Task: estimate the PET-OMat-S (machine-learned potential) result for ZrFe6Si6 (Cmmm) (+1.5% uniaxial strain along [1-100]).
Answer: mean atomic volume 12 Å^3/atom

Q: What does GGA-PBEsol give for Zr5AuSn3 (P6_3/mcm)?
A: The mean atomic volume is 21 Å^3/atom.

Q: What does GGA-PBE give for TiO2 (P6_222) (at 6 GPa)?
A: The mean atomic volume is 19 Å^3/atom.
Measurements on TiO2 (P42/mnm) at ambient pressure find a volume of 10.41 Å³/atom (diffraction).

Task: estimate the GGA-PBE result for Cr2Fe2C (P4/mmm) (remark: doubtful).
Answer: mean atomic volume 10 Å^3/atom

Q: What does SevenNet-l3i5 (machine-learned potential) give for TaPO (C2/m)?
A: The mean atomic volume is 19 Å^3/atom.

Task: estimate the SCAN result for Au2AlSn (P-6m2).
Answer: mean atomic volume 20 Å^3/atom

Task: estimate the PET-OMat-S (machine-learned potential) result for rosiaite-type SrSb2O6 (-3% uniaxial strain along [0001]).
Answer: mean atomic volume 15 Å^3/atom
Measurements on unstrained SrSb2O6 (P-31m) find a volume of 14.35 Å³/atom (294 K, diffraction).

Task: estimate the r²SCAN result for Sc3NiC4 (Immm).
Answer: mean atomic volume 11 Å^3/atom

Task: estimate the GGA-PBE result for NiCoSi2 (P2_1).
Answer: mean atomic volume 11 Å^3/atom

Task: estimate the LDA+U result for Ba2FeNbO6 (P4/mmm) (-1.5% biaxial strain in the (001) plane) (remark: not the ground state; doubtful).
Answer: mean atomic volume 13 Å^3/atom

Q: What does r²SCAN give for LaLuAl2O6 (I-42m) (at 1.5 GPa)?
A: The mean atomic volume is 10 Å^3/atom.

Q: What does GGA-PBE give for WSnO4 (P4/mmm)?
A: The mean atomic volume is 11 Å^3/atom.
When WSnO4 (Pnna) is measured, the volume is 13.65 Å³/atom (diffraction).

Q: What does PBE+D3(BJ) give for cubic Rb2S (at 1 GPa)?
A: The mean atomic volume is 36 Å^3/atom.
Measurements on Rb2S (Fm-3m) at ambient pressure find a volume of 37.31 Å³/atom (diffraction).

Task: estimate the GGA-PBE result for Hf2TiMoSi4 (Pm) (-2% biaxial strain in the (001) plane).
Answer: mean atomic volume 16 Å^3/atom

Q: What does GFN1-xTB (tight binding) give for W7Mo (C2/m) (+1.2% biaxial strain in the (001) plane)?
A: The mean atomic volume is 17 Å^3/atom.

Q: What does rev-vdW-DF2 give for GeSb2SeTe3 (R3m) (+0.8% biaxial strain in the (0001) plane)?
A: The mean atomic volume is 29 Å^3/atom.

Q: What does PBE+D3 give for NaAgClBr (R3m)?
A: The mean atomic volume is 24 Å^3/atom.

Q: What does PET-OMat-S+D3(BJ) (machine-learned potential) give for CdCl2-type NiCl2 (R-3m)?
A: The mean atomic volume is 19 Å^3/atom.
As measured, it has a volume of 20.31 Å³/atom (diffraction).

Task: estimate the rVV10 result for TaNbBi2 (Imm2).
Answer: mean atomic volume 24 Å^3/atom

Task: estimate the PET-OMat-S (machine-learned potential) result for WGa4 (Immm).
Answer: mean atomic volume 18 Å^3/atom

Q: What does MACE-MPA-0 (machine-learned potential) give for HfWO5 (I4mm) (at 6 GPa)?
A: The mean atomic volume is 19 Å^3/atom.

Q: What does PET-OMat-S (machine-learned potential) give for YScMn2O6 (P-3m1)?
A: The mean atomic volume is 12 Å^3/atom.

Task: estimate the GGA-PBEsol result for wurtzite SiGe.
Answer: mean atomic volume 21 Å^3/atom

Task: estimate the LDA result for tetragonal LiInO2 (+2% uniaxial strain along [001]).
Answer: mean atomic volume 11 Å^3/atom

Q: What does GGA-PBEsol give for SbNbO4 (P-4m2)?
A: The mean atomic volume is 11 Å^3/atom.
In experiments on SbNbO4 (Pna21), the volume is 13.47 Å³/atom (diffraction).

Task: estimate the GGA-PBE result for HfZrWC (P-6m2).
Answer: mean atomic volume 17 Å^3/atom

Q: What does rVV10 give for SrMnO3 (Pm-3m) (at 4.5 GPa)?
A: The mean atomic volume is 11 Å^3/atom.
Measurements on SrMnO3 (P63/mmc) at ambient pressure find a volume of 11.64 Å³/atom (diffraction).

Task: estimate the PET-MAD-S 1.6 (machine-learned potential) result for Ag2In2SSe3 (C2).
Answer: mean atomic volume 27 Å^3/atom

Task: estimate the GGA-PBEsol result for ZrAgZnC2 (I-4m2) (-2.4% biaxial strain in the (001) plane).
Answer: mean atomic volume 18 Å^3/atom

Task: estimate the GGA-PBEsol result for YTiO3 (R-3c).
Answer: mean atomic volume 11 Å^3/atom
When YTiO3 (Pnma) is measured, the volume is 11.55 Å³/atom (293 K, diffraction).

Q: What does PBEsol+D3 give for t-Se?
A: The mean atomic volume is 23 Å^3/atom.
Measurements on Se (P3221) find a volume of 26.10 Å³/atom (diffraction).

Q: What does PET-OMat-S (machine-learned potential) give for Al2AsSb (R3m) (-0.75% biaxial strain in the (0001) plane)?
A: The mean atomic volume is 27 Å^3/atom.